First-principles data

HfSi [#65] was studied in r2SCAN, where its average volume per atom equals 17.5 Å³ per atom. In the lab, HfSi (Pnma) shows a volume of 16.97 Å³/atom (diffraction).